First-principles data

At the HSE level, monoclinic hafnium dioxide (P2<sub>1</sub>/c) shows a κ<sub>L</sub> along a at 300 K (HSE06, BTE) of 12.41 W m⁻¹ K⁻¹, a κ<sub>lat</sub> along the b axis at 300 K from the phonon Boltzmann equation in HSE06 of 13.19 W m⁻¹ K⁻¹, a lattice part of the thermal conductivity parallel to c at 300 K (Boltzmann transport theory, HSE06 hybrid DFT) of 10.52 W m⁻¹ K⁻¹, a phonon MFP at 50% of cumulative κ<sub>L</sub> at 300 K from the HSE06 Boltzmann transport equation of 38.4 nm, an average lattice thermal conductivity without isotope scattering at 300 K from the Boltzmann transport equation using HSE06 of 12.18 W m⁻¹ K⁻¹ and a proportion of heat-carrying phonon scattering due to 4-phonon interactions at 300 K (Peierls-Boltzmann equation, HSE06 hybrid functional) of 3.6 %. As measured, HfO2 (P21/c) has a thermal conductivity of 1.14 W/(m K) (monoclinic).

According to HSE, cubic GaIn<sub>3</sub>P<sub>4</sub> (P-43m) has a κ<sub>L</sub> along a at 300 K (HSE06, BTE) of 54.57 W m⁻¹ K⁻¹, a κ<sub>lat</sub> along the b axis at 300 K from the phonon Boltzmann equation in HSE06 of 54.57 W m⁻¹ K⁻¹, a lattice part of the thermal conductivity parallel to c at 300 K (Boltzmann transport theory, HSE06 hybrid DFT) of 54.57 W m⁻¹ K⁻¹, a phonon MFP at 50% of cumulative κ<sub>L</sub> at 300 K from the HSE06 Boltzmann transport equation of 618.8 nm, an average lattice thermal conductivity without isotope scattering at 300 K from the Boltzmann transport equation using HSE06 of 55.47 W m⁻¹ K⁻¹ and a proportion of heat-carrying phonon scattering due to 4-phonon interactions at 300 K (Peierls-Boltzmann equation, HSE06 hybrid functional) of 25.2 %.

At the HSE level, orthorhombic lithium metahafnate (Li<sub>2</sub>HfO<sub>3</sub>) (Cmmm) shows a κ<sub>L</sub> along a at 300 K (HSE06, BTE) of 15.09 W m⁻¹ K⁻¹, a κ<sub>lat</sub> along the b axis at 300 K from the phonon Boltzmann equation in HSE06 of 5.35 W m⁻¹ K⁻¹, a lattice part of the thermal conductivity parallel to c at 300 K (Boltzmann transport theory, HSE06 hybrid DFT) of 17.82 W m⁻¹ K⁻¹, a phonon MFP at 50% of cumulative κ<sub>L</sub> at 300 K from the HSE06 Boltzmann transport equation of 77.4 nm, an average lattice thermal conductivity without isotope scattering at 300 K from the Boltzmann transport equation using HSE06 of 12.82 W m⁻¹ K⁻¹ and a proportion of heat-carrying phonon scattering due to 4-phonon interactions at 300 K (Peierls-Boltzmann equation, HSE06 hybrid functional) of 15.6 %.

According to HSE, orthorhombic AlNaK<sub>2</sub>P<sub>2</sub> (Ibam) has a κ<sub>L</sub> along a at 300 K (HSE06, BTE) of 2.35 W m⁻¹ K⁻¹, a κ<sub>lat</sub> along the b axis at 300 K from the phonon Boltzmann equation in HSE06 of 1.58 W m⁻¹ K⁻¹, a lattice part of the thermal conductivity parallel to c at 300 K (Boltzmann transport theory, HSE06 hybrid DFT) of 3.52 W m⁻¹ K⁻¹, a phonon MFP at 50% of cumulative κ<sub>L</sub> at 300 K from the HSE06 Boltzmann transport equation of 20.5 nm, an average lattice thermal conductivity without isotope scattering at 300 K from the Boltzmann transport equation using HSE06 of 2.49 W m⁻¹ K⁻¹ and a proportion of heat-carrying phonon scattering due to 4-phonon interactions at 300 K (Peierls-Boltzmann equation, HSE06 hybrid functional) of 8.9 %.

At the HSE level, TaV2O6 (P1) (remark: without scattering by spins) shows a κ<sub>L</sub> along a at 300 K (HSE06, BTE) of 10.91 W m⁻¹ K⁻¹, a κ<sub>lat</sub> along the b axis at 300 K from the phonon Boltzmann equation in HSE06 of 9.15 W m⁻¹ K⁻¹, a lattice part of the thermal conductivity parallel to c at 300 K (Boltzmann transport theory, HSE06 hybrid DFT) of 11.02 W m⁻¹ K⁻¹, an average lattice thermal conductivity without isotope scattering at 300 K from the Boltzmann transport equation using HSE06 of 10.21 W m⁻¹ K⁻¹ and a κ<sub>ph</sub> at 300 K along the most thermally conductive direction, from the BTE at the HSE06 level of 11.37 W m⁻¹ K⁻¹.

At the HSE level, tetragonal zirconium(IV) silicate (ZrSiO<sub>4</sub>) (I4<sub>1</sub>/amd) shows a κ<sub>L</sub> along a at 300 K (HSE06, BTE) of 19.43 W m⁻¹ K⁻¹, a κ<sub>lat</sub> along the b axis at 300 K from the phonon Boltzmann equation in HSE06 of 19.43 W m⁻¹ K⁻¹, a lattice part of the thermal conductivity parallel to c at 300 K (Boltzmann transport theory, HSE06 hybrid DFT) of 23.66 W m⁻¹ K⁻¹, a phonon MFP at 50% of cumulative κ<sub>L</sub> at 300 K from the HSE06 Boltzmann transport equation of 49.0 nm, an average lattice thermal conductivity without isotope scattering at 300 K from the Boltzmann transport equation using HSE06 of 21.24 W m⁻¹ K⁻¹ and a proportion of heat-carrying phonon scattering due to 4-phonon interactions at 300 K (Peierls-Boltzmann equation, HSE06 hybrid functional) of 3.8 %. In experiments on it, the thermal conductivity is 0.0401 W/(cm K) (zircon, single crystal, in the basal plane, 318.7 K, natural crystal with some impurity) and the thermal conductivity is 4.05 W/(m K) (zircon, single crystal, along c, 311 K, natural mineral, high vacuum apparatus).

According to HSE, cadmium germanium diphosphide chalcopyrite has a κ<sub>L</sub> along a at 300 K (HSE06, BTE) of 15.59 W m⁻¹ K⁻¹, a κ<sub>lat</sub> along the b axis at 300 K from the phonon Boltzmann equation in HSE06 of 15.59 W m⁻¹ K⁻¹, a lattice part of the thermal conductivity parallel to c at 300 K (Boltzmann transport theory, HSE06 hybrid DFT) of 15.59 W m⁻¹ K⁻¹, a phonon MFP at 50% of cumulative κ<sub>L</sub> at 300 K from the HSE06 Boltzmann transport equation of 380.6 nm, an average lattice thermal conductivity without isotope scattering at 300 K from the Boltzmann transport equation using HSE06 of 16.17 W m⁻¹ K⁻¹ and a proportion of heat-carrying phonon scattering due to 4-phonon interactions at 300 K (Peierls-Boltzmann equation, HSE06 hybrid functional) of 10.4 %. Experiment gives it a thermal conductivity of 11 W/(m K) (298 K) and a thermal conductivity of 11 W/(m K) (300 K).

According to HSE, orthorhombic CaScO<sub>4</sub>B (Pnma) has a κ<sub>L</sub> along a at 300 K (HSE06, BTE) of 2.42 W m⁻¹ K⁻¹, a κ<sub>lat</sub> along the b axis at 300 K from the phonon Boltzmann equation in HSE06 of 4.17 W m⁻¹ K⁻¹, a lattice part of the thermal conductivity parallel to c at 300 K (Boltzmann transport theory, HSE06 hybrid DFT) of 2.92 W m⁻¹ K⁻¹, a phonon MFP at 50% of cumulative κ<sub>L</sub> at 300 K from the HSE06 Boltzmann transport equation of 7.9 nm, an average lattice thermal conductivity without isotope scattering at 300 K from the Boltzmann transport equation using HSE06 of 3.28 W m⁻¹ K⁻¹ and a proportion of heat-carrying phonon scattering due to 4-phonon interactions at 300 K (Peierls-Boltzmann equation, HSE06 hybrid functional) of 14.1 %.